According to r2SCAN, Ag2AuF3 (space group C2/m) has a field gradient Vzz (Au) of -28.0 ×10²¹ V/m², a field gradient's asymmetry (Au) of 0.16, a quadrupole coupling size (Au) of 371 MHz and a highest NQR line (Au) of 186 MHz.
At the r2SCAN level, amorphous Zr67Ni26Al7 (remark: a learned potential made the glass) shows a Young's modulus of 67.867 GPa.
According to HSE06 with spin–orbit coupling, YAgSe2 (space group P212121) has a undoped conductivity over relaxation time (900 K) of 1.7e-05 ×10¹⁸ per Ω m s.
According to r2SCAN, 193Ir Mössbauer spectroscopy of Fe4NiIr (space group P21/m) has a quadrupole splitting (Ir) of 0.44 mm/s, a field gradient Vzz (Ir) of 2.76 ×10²¹ V/m² and a field gradient's asymmetry (Ir) of 0.46.
According to r2SCAN with HSE06 band edges, Fe on Mg's site in MgHgO2 (space group R-3m) (in equilibrium with the phases into which the crystal would decompose) has a formation energy with Fermi level in mid gap of 0.04 eV.
At the r2SCAN+rVV10 level, PaSe4Br6 (space group P-1) shows a theoretical least direct gap of 0.55 eV and a theoretical band gap with spin-orbit coupling of 0.38 eV.
At the r2SCAN level, Na3OsH7 (space group P42/mnm) shows a field gradient Vzz (Os) of -11.1 ×10²¹ V/m², a field gradient's asymmetry (Os) of 0.64, a quadrupole coupling size (Os) of 231 MHz and a highest NQR line (Os) of 123 MHz.
According to r2SCAN, the 193Ir Mössbauer spectrum of ZrIr2Pd (space group P4/mmm) has a quadrupole splitting (Ir) of 1.38 mm/s, a field gradient Vzz (Ir) of 8.53 ×10²¹ V/m² and a field gradient's asymmetry (Ir) of 0.55.
According to HSE06, Cs2NaHgF6 (space group Fm-3m) has a theoretical band gap of 0.7 eV.
According to r2SCAN with spin–orbit coupling, Cr3Rh4Ir (space group I4/mmm) has a magnetic anisotropy constant of -4.19 MJ/m³ and a magnetic anisotropy energy of -0.95 meV per magnetic atom.
According to revTPSS, pyrite-type PtSb2 (space group Pa-3) has a volume of 22 Å³/atom. Measurements on PtSb2 (Pa-3) find a volume of 22.28 Å³/atom (diffraction).
According to r2SCAN, CoPtCu (space group P4/nmm) has a field gradient Vzz (Pt) of 9.55 ×10²¹ V/m² and a field gradient's asymmetry (Pt) of 0.00.
At the r2SCAN with spin–orbit coupling level, YMn2Pd9 (space group P4/mmm) shows a magnetic anisotropy constant of -0.12 MJ/m³ and a magnetic anisotropy energy of -0.069 meV per magnetic atom.
At the HSE06 with spin–orbit coupling level, stannite Cu2ZnSnSe4 shows a undoped conductivity over relaxation time (a, 300 K) of 1.7e-05 ×10¹⁸ per Ω m s, a undoped conductivity over relaxation time (a, 600 K) of 0.013 ×10¹⁸ per Ω m s, a undoped conductivity over relaxation time (a, 900 K) of 0.15 ×10¹⁸ per Ω m s, a undoped conductivity over relaxation time (c, 300 K) of 1.7e-05 ×10¹⁸ per Ω m s, a undoped conductivity over relaxation time (c, 600 K) of 0.013 ×10¹⁸ per Ω m s and a undoped conductivity over relaxation time (c, 900 K) of 0.15 ×10¹⁸ per Ω m s.
At the r2SCAN level, Mg2AgAu2 (space group P4/mbm) shows a field gradient Vzz (Au) of 10.7 ×10²¹ V/m², a field gradient's asymmetry (Au) of 0.84, a quadrupole coupling size (Au) of 141 MHz and a highest NQR line (Au) of 78.4 MHz.
At the r2SCAN+rVV10 level, MgIn5Te8 (space group C2) shows a bulk over shear modulus of 3.57.
At the r2SCAN level, K2Os(OH)6 (space group P-1) shows an electron mass (at 19° from [1−1−1]) of 21 m_e and an electron mass (at 4° from [1−11]) of 32 m_e.
According to r2SCAN+rVV10, IrBr2F2 (space group Cmmm) has a states at Fermi level with spin-orbit coupling of 0.32 per eV per atom.
At the DD-RSH-CAM level, the point defect Nb_Ti in Ti3GeO8 (space group C222) (Wyckoff site 4k, x = 0.25, y = 0.25, z = 0.75) (remark: further charges may be stable) shows a transition level below conduction band (+1/0) of 0.40 eV.
According to r2SCAN, 193Ir Mössbauer spectroscopy of Ta2Fe3Ir (space group P63/mmc) has a quadrupole splitting (Ir) of 0.41 mm/s, a field gradient Vzz (Ir) of 2.64 ×10²¹ V/m² and a field gradient's asymmetry (Ir) of 0.00.
At the r2SCAN level, BaIr3Sn2 (space group P6/mmm) shows a field gradient Vzz (Ir) of 4.56 ×10²¹ V/m² and a field gradient's asymmetry (Ir) of 0.04.
According to r2SCAN, Ba6MgZn (space group I4/mmm) has a quadrupole coupling size (Zn) of 4.27 MHz and a highest NQR line (Zn) of 1.25 MHz.
According to r2SCAN, TiVCu4Zn2 (space group P4/mmm) has a Curie Weiss temperature of -350 K.
At the r2SCAN+rVV10 level, BiMnIn2S6 (space group P21/m) shows a rms displacement along one axis at 298 K (Bi) of 0.118 Å, a rms displacement along one axis at 298 K (Mn) of 0.135 Å, a rms displacement along one axis at 298 K (In) of 0.109 Å and a rms displacement along one axis at 298 K (S) of 0.113 Å.